Simulation summary

r2SCAN meta-GGA predicts that cubic spinel cadmium indium oxide has a ρ of 6.870 g/cc, a mean nearest-neighbour distance of 2.194 Å, a lattice parameter a of 9.225 Å and a mean bond length between the In site and its 6 nearest neighbours of 2.191 Å. In the lab, it shows a density of 6.92 g/cm³ (spinel, powder) and a = 9.166 Å (spinel, powder).
DFT (PBEsol) gives YNiAl (P-62m) a lattice parameter a of 6.876 Å, a length of lattice vector c of 3.869 Å, a ρ of 5.491 g/cc and a mean nearest-neighbour distance of 2.662 Å. When it is measured, a = 7.04, c = 3.84 Å (ZrNiAl type).
DFT (PBE) gives WMoN₂ (P6₃/mmc, no. 194) a compression modulus of 367 GPa.
HSE03 predicts that GaB3SbN3 (R3m) has a theoretical band-gap energy of 3.76 eV.
PBE0@PBE gives Mo₂SSe₂Te (P3m1, no. 156) (+0.8% biaxial strain in the (0001) plane) a theoretical band-gap energy of 1.51 eV.
SevenNet-l3i5 (machine-learned potential) gives MnFe₂Ni₉ (P3̄m1, no. 164) (-1.5% biaxial strain in the (0001) plane) a mean atomic volume of 10.9 Å³ per atom.
PBE0 gives HfSSe (P3m1, no. 156) (+1.5% biaxial strain in the (0001) plane) a theoretical direct band gap of 3.059 eV.
RPBE gives cubic barium metastannate (Pm3̄m, no. 221) a theoretical band-gap energy of 0.90 eV. When it is measured, the band gap is 2.99 eV (cubic perovskite, single crystal, 300 K, optical absorption).
DFT (PBEsol) predicts that spinel zinc indate has a ρ of 6.688 g/cc, a mean nearest-neighbour distance of 2.068 Å, a lattice parameter a of 8.934 Å and a mean bond length between the In site and its 6 nearest neighbours of 2.184 Å.
DFT (PBEsol) predicts that a sheet of ReWS3Se has a mean nearest-neighbour distance of 2.404 Å, a vertical distance between the top and bottom atoms of 3.319 Å, a lattice parameter a of 3.120 Å, a lattice constant b of 5.531 Å and a mean bond length between the Re site and its 6 nearest neighbours of 2.431 Å.
DFT (PBEsol) predicts that BaSrHf2O6 (P4/mmm) (+1.5% biaxial strain in the (001) plane) has a perpendicular strain ε_⊥ along the (001) normal of -0.641 %.
r2SCAN meta-GGA predicts that VAsH (Cmmm, no. 65) (remark: not the ground state) has a net spin moment of 0.21 μB/atom.
r2SCAN meta-GGA predicts that molybdenum monocarbide (P6₃/mmc, no. 194) has a near-Fermi-level density of states (DOS, window half-width ≈ 0.2 eV) of 0.368 states/eV per atom and an avg. Fermi velocity v_F of 3.775 10⁵ m/s.
SevenNet-l3i5 (machine-learned potential) gives Al₄MgZnO₈ (F4̄3m, no. 216) (+1% biaxial strain in the (111) plane) a mean atomic volume of 9.9 Å³ per atom.
DFT (PBE) predicts that Ti₃Nb (Amm2, no. 38) has a ΔH_f of 0.05 eV atom⁻¹.
GLLB-SC predicts that ScGe₂SbTe₅ (P3m1, no. 156) (+4.5% shear strain between [1-100] and [0001]) has a theoretical direct band gap of 0.797 eV.